ordered Hf$_{0.5}$Zr$_{0.5}$TiAs (I4mm) by HSE06 => electronic density of states near the Fermi level (within about 0.4 eV) 0.412 states/eV per atom
GaCs$_3$P$_2$ (P2$_1$/c), silicon-on-gallium substitution (SiGa) (site 1 of 2), 1 in 8 by HSE06 (remark: doubtful: it includes the strain energy of another functional's geometry) => energy of substitution 0.57 eV
WTi2VC4 (R3m) by HSE06 (remark: doubtful: it includes the strain energy of another functional's geometry) => heat of formation -0.62 eV/atom
VMo$_3$Se$_8$ (P$\bar{6}$m2), gallium-on-molybdenum substitution (Ga$_{\mathrm{Mo}}$) (site 2 of 2), 1 in 9 by r²SCAN+rVV10 => electronic density of states near the Fermi level (within about 0.4 eV) 0.216 states/eV per atom, DOS spin polarization near E$_F$ -14.90 %, total spin magnetic moment of the cell 5.452 μB, largest atomic spin magnetic moment 1.125 μB
CoAuNa$_4$O$_5$ (Cmcm), neutral vacant oxygen site (VO) (3-fold site), 44-atom cell by r²SCAN+rVV10 => total spin magnetic moment of the cell 14 μB, largest atomic spin magnetic moment 2.811 μB
InPd$_2$Np$_2$ (P4/mbm), (100)-oriented surface, 7.5 Å film by MGGAC (remark: not the ground state) => work function 3.18 eV
iron disilicide (P4/mmm), bismuth-on-silicon substitution (BiSi), 1 in 16 by OFR2 (remark: doubtful: it includes the strain energy of another functional's geometry) => energy of substitution 3.45 eV
InNb$_8$ (I4/mmm), (100)-oriented surface, 4.9 Å film by HSE06 => calculated energy gap 0.00 eV
ScCu2Si2 (I4/mmm), Zr substituting for Sc, 1 in 5 by PBEsol => electronic density of states near the Fermi level (within about 0.4 eV) 0.244 states/eV per atom
Ir4Co5 (I4/mmm) by HSE06 => net magnetic moment μ 1.26 μB per atom
Sc$_6$C$_2$Bi$_3$ (I4/mmm), (101)-oriented surface, 13.0 Å film by r²SCAN+SOC => calculated energy gap 0.00 eV
Cd$_6$S$_5$Se (Cm) by PBEsol => heat of formation -0.61 eV/atom
V$_3$C$_2$ (Cmcm), (010)-oriented surface, 9.3 Å film by PBEsol => electronic density of states near the Fermi level (within about 0.2 eV) 0.684 states/eV per atom
layered hexagonal MoMgN$_2$, germanium-on-magnesium substitution (GeMg), 1 in 8 by PBEsol => calculated widest band gap in the vicinity of the Fermi level 0.300 eV, calculated HOMO-LUMO energy gap ΔE$_{HL}$ 0.300 eV
GaIn$_6$PAs$_6$ (Imm2) by HSE06 => calculated widest band gap in the vicinity of the Fermi level 0.532 eV, calculated HOMO-LUMO energy gap ΔE$_{HL}$ 0.532 eV
ZrIrP (Pnma), (100) surface, 16.2 Å film by r2SCAN => work function 4.57 eV
Ca2GeO4 (Fddd) by r2SCAN => a-axis length 6.308 Å, lattice constant b 10.11 Å, cell length c 12.24 Å
tetragonal Ru₂PtCuAl₂ (P4/mmm), (110) facet, film thickness 8.5 Å by HSE06 => calculated energy gap 0.00 eV
Ta$_2$ZrMgO$_8$ (P2), neutral vacant tantalum site (VTa) (site 1 of 2), 24-atom cell, from the pure elements by PBEsol => formation energy 18.27 eV
Heusler Co$_2$MnSi (Fm$\bar{3}$m), zinc-on-cobalt substitution (ZnCo), 1 in 16 by PBEsol => electronic density of states near the Fermi level (within about 0.4 eV) 0.389 states/eV per atom, DOS spin polarization near E$_F$ 52.58 %, total spin magnetic moment of the cell 39 μB, largest atomic spin magnetic moment 2.956 μB
BaFe2Se4 (I4/m), (101) surface, 12.9 Å film by r2SCAN (remark: not the ground state; doubtful) => surface energy γ 0.73 J m-2
Ru$_3$Cr (Pmmn), (001)-oriented surface, 13.8 Å film by r2SCAN => ⟨d$_{NN}$⟩ 2.553 Å, film thickness t from the outermost nuclear positions 12.15 Å, minimum interatomic distance 2.514 Å
SnTa$_2$Se$_4$ (Cm), neutral vacant selenium site (VSe) (3-fold site), 35-atom cell, from the pure elements by r2SCAN => formation energy 2.31 eV
SnNiY (P$\bar{6}$2m) by r2SCAN => volume per atom 19.8 Å3/atom; vs experiment: SnNiY (Pnma): volume 20.23 Å³/atom (diffraction)